Calculated properties

C4H18B12 [#15] by r2SCAN+rVV10 => volume 8.4 Å³/atom; vs experiment: volume 9.13 Å³/atom (296 K, diffraction)
PdSr3Zn [#11] by r²SCAN => interband ε2 (3 eV) 4.8, interband ε2 (5 eV) 2.2
K2Sc2Bi2Se [I4/mmm] by r2SCAN+rVV10 => interband ε2 (3 eV) 9.0, interband ε2 (5 eV) 5.0
CaY2Ag6 [P6/mmm] by r²SCAN => interband ε2 (3 eV) 4.5, interband ε2 (5 eV) 5.1